{"formula": "orthorhombic dimolybdenum carbide", "case": "+3% equibiaxial strain in (001)", "xc": "DFT-PBEsol", "atomic volume [A^3/atom]": 12.6}
{"formula": "β-cristobalite silica", "sg": "I-42d", "case": "+0.5% equibiaxial strain in (001)", "xc": "PW91", "atomic volume [A^3/atom]": 15.7, "experimental value": "unstrained SiO2 (P3121): volume = 12.58 Å³/atom (diffraction)"}
{"formula": "layered perovskite Sr2MoO4", "case": "-2.4% uniaxial deformation along [100]", "xc": "DFT-PBEsol", "atomic volume [A^3/atom]": 13.6}
{"formula": "rock-salt TiN", "sg": "Fm-3m", "case": "+2.25% biaxial strain in the (001) plane", "xc": "PET-OMAD-S (machine-learned potential)", "atomic volume [A^3/atom]": 9.6, "experimental value": "unstrained TiN (Fm-3m): volume = 9.51 Å³/atom (diffraction)"}
{"formula": "Ca3AsI3 perovskite", "xc": "DFT-PBEsol", "atomic volume [A^3/atom]": 33.2}
{"formula": "Li2ZrTeO6", "sg": "R3", "xc": "DFT-r2SCAN", "atomic volume [A^3/atom]": 10.7, "experimental value": "volume = 10.70 Å³/atom (diffraction)"}
{"formula": "ZnHgSeTe", "sg": "Pmm2", "case": "-0.5% biaxial strain in the (100) plane", "xc": "SevenNet-0 (machine-learned potential)", "atomic volume [A^3/atom]": 29.9}
{"formula": "InAl5Sb6", "sg": "C222", "case": "+3.6% uniaxial strain along [100]", "xc": "DFT-PBEsol", "atomic volume [A^3/atom]": 30.5}